DFT results

formula; space group; system; method; volume [A^3/atom]; observed
orthorhombic C₄H₁₀N₂O₄; P2₁2₁2₁; under an applied pressure of 8 GPa; LDA; 6; C4H10N2O4 (P212121) at ambient pressure: volume 8.11 Å³/atom (diffraction)
ZrTeS2; Pm; +3% biaxial strain in the (001) plane; r²SCAN+D3(BJ); 25; -